{"formula": "half-Heusler TiNiSn", "sg": "F-43m", "case": "+2.25% biaxial strain in the (001) plane, other dimensions held", "xc": "GW (G0W0 from PBE)", "theoretical Eg^dir [eV]": 1.461}
{"formula": "trigonal YScO3", "sg": "No. 156", "xc": "GW (G0W0 from PBE)", "theoretical Eg^dir [eV]": 5.761}
{"formula": "cubic AlCu", "sg": "No. 221", "xc": "LDA", "remark": "doubtful: the cell is unstable against strain in DFT", "C11 [GPa]": 126.3, "C12 [GPa]": 151.4, "C44 [GPa]": 65.81}
{"formula": "AlHf2VO8", "sg": "I-4", "case": "+1.2% biaxial strain in the (001) plane", "xc": "PET-OMat-S (machine-learned potential)", "mean atomic volume [A^3/atom]": 10.6}
{"formula": "monoclinic Si4GeSn3", "sg": "No. 8", "xc": "GGA-PBEsol", "formation energy from the elements [eV atom⁻¹]": 0.17}
{"formula": "rhombohedral HgPbSSe", "sg": "No. 160", "xc": "rev-vdW-DF2", "mean atomic volume [A^3/atom]": 32.2}
{"formula": "tetragonal WO3", "sg": "No. 130", "xc": "BLYP", "remark": "doubtful", "energy difference ΔE with respect to the P21/c phase [meV/atom]": 3.77}
{"formula": "orthorhombic NbTaO5", "sg": "No. 26", "xc": "r²SCAN", "conduction-band effective mass [mₑ]": 0.81}
{"formula": "TaZr2NbSi4", "sg": "Pmmm", "xc": "GGA-PBEsol", "mean atomic volume [A^3/atom]": 16.4}
{"formula": "trigonal ZnPbSSe", "sg": "No. 156", "case": "uniaxially strained by +1.5% along [0001]", "xc": "HSE06@PBE", "theoretical Eg^dir [eV]": 1.131}
{"formula": "rutile GeO2", "case": "ε_biax = -0.8% in the (001) plane", "xc": "LDA", "ε⊥ (normal to the (001) plane) [%]": 0.519}
{"formula": "polar orthorhombic ZrO2", "case": "uniaxially strained by +2.25% along [001]", "observed": "unstrained ZrO2 (Pca21): volume 11.28 Å³/atom (diffraction)", "xc": "MACE-MPA-0 (machine-learned potential)", "mean atomic volume [A^3/atom]": 12.0}
{"formula": "B1 CaO", "observed": "volume 13.94 Å³/atom (298 K, diffraction)", "xc": "GGA-PBE", "mean atomic volume [A^3/atom]": 14.1}
{"formula": "monoclinic Mo2W2SSe7", "sg": "No. 6", "case": "ε_biax = +4.5% in the (001) plane", "xc": "HSE06@PBE", "theoretical Eg [eV]": 0.87}
{"formula": "orthorhombic W2Cr2V2Si5", "sg": "No. 72", "xc": "GGA-PBE", "theoretical k-mesh bandgap (can be wider than the actual bandgap, values under 0.1 eV given as 0) [eV]": 0.00}
{"formula": "orthorhombic Mo2TaNbSi4", "sg": "No. 47", "xc": "PET-MAD-S 1.6 (machine-learned potential)", "mean atomic volume [A^3/atom]": 15.0}
{"formula": "LaScF6", "sg": "P-3m1", "xc": "SevenNet-l3i5+D3(BJ) (machine-learned potential)", "softest optical mode frequency at q = 0 (negative if unstable) [cm⁻¹]": -136.4}
{"formula": "orthorhombic Ti3CaBa2O9", "sg": "No. 65", "xc": "HSE06+D3(BJ)-ATM", "theoretical Eg [eV]": 3.29}
{"formula": "rhombohedral MgSiN2", "sg": "No. 160", "case": "under biaxial strain of +3% in the (0001) plane, other dimensions fixed", "xc": "SevenNet-0 (machine-learned potential)", "softest optical mode frequency at q = 0 (negative if unstable) [cm⁻¹]": 213.3}
{"formula": "tetragonal Sr2NaCBr", "sg": "No. 99", "xc": "PET-OMAD-S (machine-learned potential)", "formation energy from the elements [eV atom⁻¹]": -0.22}
{"formula": "zinc-blende GaAs", "sg": "No. 216", "case": "uniaxially strained by +1.5% along [110]", "xc": "GGA-PBE", "softest optical mode frequency at q = 0 (negative if unstable) [cm⁻¹]": 246.1}
{"formula": "orthorhombic Co3RuSi8", "sg": "No. 65", "xc": "WC", "density of states within about 0.4 eV of the Fermi energy [states/eV per atom]": 0.382}
{"formula": "orthorhombic GeWO5", "sg": "No. 51", "case": "uniaxially strained by +1% along [100]", "xc": "LDA", "remark": "doubtful", "density of states within about 0.4 eV of the Fermi energy [states/eV per atom]": 0.170}
{"formula": "B2 AlNi", "sg": "No. 221", "observed": "volume 11.96 Å³/atom (diffraction)", "xc": "GGA-PBEsol", "mean atomic volume [A^3/atom]": 11.8}